First-principles data

formula, symmetry, case, theory, result, lab value
In2GeTe, I-42d, -, r2SCAN+rVV10, cell volume per atom 32 Å3/atom, -
FeThTe, F-43m, -, DFT (r2SCAN), "largest local moment 0.75 μB; saturation magnetisation μ_0M_s 0.00 T; lowest energy among non-FM spin configurations, referenced to FM -3 meV per magnetic atom", -
HfWC2, R-3m, -, DFT (r2SCAN), rms group velocity of electrons at the Fermi energy 6.72 10⁵ m/s; plasma frequency along the a axis 5.50 eV; unscreened plasma frequency along b 5.50 eV; plasma energy along the c direction 4.64 eV, -
Pt2GaSbS2, P21, (100) surface, DFT (r2SCAN), E_surf 0.6 J/m^2, -
BaB2C16, C2/m, -, DFT (r2SCAN), volumetric mass density 2.28 g cm⁻³; E_compound − E_competing phases 28 meV/atom; E_coh 7.26 eV/atom; density of states at the Fermi level 0.00 per eV per atom, -
VOF3, P2_1/c, -, DD-r2SCANH, computed VBM–CBM gap 8.2 eV, -
kesterite Cu2ZnGeS4, -, -, hybrid DFT (HSE06), "birefringence at 193 nm from the HSE06 band structure 0.267; n(193 nm, HSE06) 2.51", -
Gd2AlSbO7, Imma, -, DFT (r2SCAN), formation enthalpy -3.0 eV/atom, -
MoO3·H2O, P1, -, r2SCAN+rVV10, cell volume per atom 11 Å3/atom, -
TlRaO3, I4/mcm, -, DFT (r2SCAN), bulk elastic modulus 88 GPa, -
Bi2NiMnO6, P21/c, -, r2SCAN+U, net spin moment 0.5 μB per atom, "Bi2NiMnO6 (monoclinic rock-salt ordered double perovskite, C2): saturation moment per atom = 0.41 μB (ceramic, 5 K, SQUID magnetometry)"
HfNbV3Mo, R3m, -, DFT (r2SCAN), formation enthalpy -0.1 eV/atom, -
V3AlB8, P-6m2, -, DFT (r2SCAN), volumetric mass density 4.37 g cm⁻³; E_compound − E_competing phases 67 meV/atom; E_coh 6.12 eV/atom; density of states at the Fermi level 0.34 per eV per atom, -
CdZn3Se4, I-42m, -, r2SCAN+rVV10, bulk elastic modulus 64 GPa, -
Sr4Si4C3, P2_1, -, DFT (r2SCAN), formation enthalpy -0.2 eV/atom, -
CoSn3F3, R3m, -, r2SCAN+rVV10, net spin moment 0.0 μB per atom, -
(11-22) Sr5P3H surface, P6_3/mcm, -, r2SCAN+rVV10, E_surf 0.8 J/m^2, -
(302) α-GeS surface, -, -, r2SCAN+D4, E_surf 0.2 J/m^2, -
(10-2) Ca9Zr5Sn4N18 surface, C2/m, -, r2SCAN+rVV10, E_surf 1.2 J/m^2, -
CrVO4, C2/m, -, r2SCAN+U, "largest local moment 2.32 μB; saturation magnetisation μ_0M_s 0.51 T; lowest energy among non-FM spin configurations, referenced to FM 1 meV per magnetic atom", "CrVO4 (Cmcm): ordered moment = 2.1 μB (for Cr, 4.2 K)"
Pb3MoO6, P-1, "gap: HSE06, wavelength: 193, period: 100, width: 30, height: 150", "r2SCAN with the gap of HSE06, with independent particles", film n at 193 nm 2.18; 193 nm k value of the film 1.31, -
Li3In2AlTe6, I-42d, "gap: G0W0, wavelength: 248, period: 100, width: 30, height: 150", "Meep, on r2SCAN with the gap of G0W0@r2SCAN", WGP ER (λ = 248 nm) 34.8 dB; 248 nm transmittance as a wire-grid polarizer 43 %, -
K3SbSe3, P2_13, -, r2SCAN+rVV10, cell volume per atom 33 Å3/atom, volume = 33.51 Å³/atom (diffraction)
GeTeO5, C2/c, -, DFT (r2SCAN), formation enthalpy -1.3 eV/atom, -
LiCuFeSnS4, I-4, -, r2SCAN+U, "largest local moment 3.44 μB; saturation magnetisation μ_0M_s 0.00 T; lowest energy among non-FM spin configurations, referenced to FM -4 meV per magnetic atom", -
Zr2Nb2Zn, I4/mmm, -, DFT (r2SCAN), net spin moment 0.0 μB per atom, -
LiGa4GeO8, F-43m, -, DFT (r2SCAN), cell volume per atom 10 Å3/atom, -
Al2BiSb2, P3m1, "gap: HSE06, wavelength: 365, period: 100, width: 30, height: 150", "r2SCAN, with independent particles", film n at 365 nm 4.10; 365 nm k value of the film 2.36, -
Si2C, P43212, -, r2SCANh, computed minimum vertical gap between the valence and conduction bands 2.52 eV; volumetric mass density 3.03 g cm⁻³; E_compound − E_competing phases 478 meV/atom, -
Ag2SiS3, Cmc2_1, -, DFT (r2SCAN), computed minimum vertical gap between the valence and conduction bands 2.15 eV, -
LiCu2VS4, P-42m, -, DFT (r2SCAN), cell volume per atom 21 Å3/atom, -
Cs2TiSnMo2O8(AsO4)2, P-1, -, DFT (r2SCAN), shear modulus G 18 GPa; Young modulus 41 GPa, -